## rhombohedral Li2GeMoO6 in R-3, P = 6 GPa
GGA-PBEsol results
hole effective mass m_h* harmonically averaged over directions: 1.816 mₑ

## Rb3CsCl3I in Pm-3m, -2% uniaxial strain along [110]
LDA results
hole effective mass m_h* harmonically averaged over directions: 1.048 mₑ
elastic strain energy: 0.639 meV per atom
σ (uniaxial, tension positive): -0.270 GPa

## monoclinic nickel phosphorus trisulfide (NiPS3) in C2/m, -0.5% isotropic strain within the (001) plane
rev-vdW-DF2 results
hole effective mass m_h* harmonically averaged over directions: 0.749 mₑ
maximum local spin moment: 1.031 Bohr magnetons
elastic strain energy: 0.598 meV per atom
average in-plane normal stress (+ tensile, − compressive): -0.928 GPa
measured: unstrained NiPS3 (monoclinic layered honeycomb, C2/m): ordered moment 1.05 μB (for Ni, quoted from earlier experiment)

## monoclinic ordered Zr0.6Hf0.4O2 in C2/m, using the Zr3Ti2O10 cell parameters
LDA results
hole effective mass m_h* harmonically averaged over directions: 0.702 mₑ